First-principles data

At the HSE06 level, AlIn4P4As [R3m] (+2% biaxial strain in the (11-20) plane) shows a calculated min. direct gap of 0.995 eV, an energy difference ΔE with respect to the unstrained lattice of 8.693 meV/atom and a direction-averaged in-plane stress σip (positive for tension) of 2.743 GPa. At the LDA level, TiHf4BN4 [I4/m] shows a DOS near EF (about ±0.2 eV) of 0.289 states/eV per atom. At the PBEsol level, Hf2NbGa [Cmcm] shows a formation energy from the elements of -0.27 eV per atom. At the PET-OMat-S (machine-learned potential) level, MgCs2ClI3 [Immm] shows a volume of 43.3 Å^3/atom. According to HSE06+D3(BJ), PtZr2HfS8 [P2/m] (on the lattice of HfZr2PtSe8) has a calculated band gap Eg of 1.87 eV. According to HSE06, In2Zn [Fm-3m] (remark: doubtful) has an average Fermi velocity of 14.96 10⁵ m/s. According to r2SCAN+D3(BJ), 1T-titanium disulfide [P-3m1] has a volume of 19.0 Å^3/atom. Measurements on it find a volume of 19.14 Å³/atom (diffraction). At the PBEsol level, InZn5Sc6 [Cmmm] (on the lattice of Sc6Zn5Al) shows a DOS near EF (about ±0.4 eV) of 0.800 states/eV per atom. At the r2SCAN+D3(BJ) level, Pt2Zr2Se5Te3 [P3m1] shows a volume of 25.0 Å^3/atom. At the OFR2 level, yttrium dodecaboride (YB12) [Fm-3m] shows a DOS near EF (about ±0.4 eV) of 0.077 states/eV per atom. At the HSE06 level, Ni3Ru5 [Im-3m] shows a DOS near EF (about ±0.2 eV) of 0.686 states/eV per atom, a spin polarization around the Fermi energy of -7.73 % and a largest local spin magnetic moment μ_spin of 1.554 Bohr magnetons. At the PET-OMat-S (machine-learned potential) level, Ti3Mo5 [P4/mmm] (+2.4% biaxial strain in the (110) plane, other dimensions held) shows an energy difference ΔE with respect to the unstrained lattice of 20.28 meV/atom and a direction-averaged in-plane stress σip (positive for tension) of 8.152 GPa. At the HSE06 level, Sb3Te3O [P6_3/m] (remark: doubtful: it includes the strain energy of another functional's geometry) shows a formation energy from the elements of -0.25 eV per atom. At the PBEsol level, Mn6MgSe5Te2 [R3m] (on the lattice of MgZn6Se5Te2) shows a DOS near EF (about ±0.4 eV) of 0.545 states/eV per atom, a spin polarization around the Fermi energy of -38.00 % and a largest local spin magnetic moment μ_spin of 4.212 Bohr magnetons. According to PBEsol, FeNb8 [Fmmm] has a Debye temperature derived from elastic moduli of 309.3 K. At the rVV10 level, C5FeS5 [C2/c] shows a calculated band gap Eg of 1.74 eV.